First-principles data

| Compound | Space group | System | Method | Remark | Result | measured |
|---|---|---|---|---|---|---|
| Sc₂Sb₂S₃Se₃ | R3m | P = 1 GPa | PBE+D3(BJ) | - | cell length a 3.829 Å; lattice parameter c 54.12 Å; mass per unit volume 4.832 g/cm³; mean nearest-neighbour (NN) spacing 2.630 Å; avg. NN distance at the Sc site (6 neighbors) 2.673 Å | - |
| SnSi₃O₈ | P3 | P = 1.5 GPa | PET-OMAD-S+D3(BJ) (machine-learned potential) | - | atomic volume 16 Å3/atom | - |
| Ti3VO8 | P-4m2 | -1.6% uniaxial strain along [001] | PET-OMat-S (machine-learned potential) | - | atomic volume 12 Å3/atom | - |
| B20 FeSi | - | +1.6% biaxial strain parallel to (001), zero out-of-plane strain | GLLB-SC | - | theoretical bandgap energy 0.3 eV | unstrained FeSi (B20 (ε), P213): band gap 0.05 eV |
| β-BiI | - | +1% uniaxial deformation along [100] | DFT (LDA) | - | CBM effective mass 0.17 m_0 | BiI (C2/m): electron mass 0.15 m_e (2.6e+18 carriers per cm³, in the basal plane, Shubnikov-de Haas cyclotron mass) |
| rutile TiO₂ | P4₂/mnm | - | DFT (PBEsol) | - | total (electronic + ionic) dielectric constant 450 | static permittivity 90 (rutile, microwave substrate) |
| Pt₃Co₃Fe₂ | R-3m | - | DFT (PBEsol) | - | theoretical bandgap energy 0.0 eV | - |
| TiZrH₂ | Pmmm | +1% (010) biaxial strain | DFT (PBE) | - | density of electronic states g(E) within roughly 0.2 eV on either side of the Fermi level 0.592 states/eV per atom; Fermi velocity averaged over the Fermi surface 2.758 10⁵ m/s; E_strain 1.492 meV/atom; mean in-plane stress σ∥ (positive = tensile) 2.162 GPa | - |
| PbSrTi2O6 | P4/mmm | at 10 GPa | WC | doubtful | CBM effective mass 0.58 m_0 | - |
| SrO₂ | I4/mmm | - | GW (G0W0@PBE) | - | theoretical Eg (direct) 5.118 eV | - |
| wurtzite GaSb | P6₃mc | +2.4% uniaxial deformation along [11-20] | DFT (PBEsol) | - | lowest zone-center optical phonon frequency (negative if imaginary) 36.22 cm⁻¹ | - |
| CsGeFI₂ | P4/mmm | - | DFT (PBEsol) | - | mass per unit volume 4.920 g/cm³; mean nearest-neighbour (NN) spacing 2.835 Å; cell length a 6.116 Å; lattice parameter c 4.317 Å; avg. NN distance at the F site (2 neighbors) 2.158 Å | - |